Simulation summary

DFT (r2SCAN) predicts that MoV in Fd-3m has a shear modulus G of 64 GPa and an elastic modulus of 177 GPa.
DFT (r2SCAN) gives Al2PtCa in Cmcm a formation energy of -0.9 eV atom⁻¹.
r2SCAN+rVV10 predicts that Mn4HTe2Br3 in P21 has a formation energy of -0.7 eV atom⁻¹.
r2SCAN+rVV10 predicts that Cu2O6Se in P2/c has a mass per unit volume of 4.59 g/cm^3, an energy relative to competing phases of 105 meV per atom and an atomization energy per atom of 3.69 eV atom⁻¹.
r2SCAN+rVV10 predicts that AuAgCF6 in P1 has a volume per atom of 15 Å³/atom.
DFT-PBEsol predicts that Co4AgZn5 in C2221 has a mass per unit volume of 8.94 g/cm^3, an energy relative to competing phases of 41 meV per atom and a density of states at the Fermi level of 0.46 per eV per atom.
r2SCAN+rVV10 predicts that Zn3CrP4 in I-42m has a volume per atom of 19 Å³/atom.
r2SCAN+rVV10 predicts that FeNdTe3 in P4/nmm has a formation energy of -0.9 eV atom⁻¹.
r2SCAN+rVV10 predicts that V2ZrS5 in C2/m has a formation energy of -1.4 eV atom⁻¹.
hybrid DFT (HSE06) predicts that MgSiF6 in R-3 has a computed smallest direct gap of 10.41 eV.
DFT (r2SCAN) predicts that Ti2Y2O7 in C2/m has a computed band gap of 4.4 eV.
DFT (r2SCAN) gives cubic RuSrO3 in Pm-3m a volume per atom of 12 Å³/atom. Experiment gives RuSrO3 (Pnma) a volume of 12.08 Å³/atom (diffraction).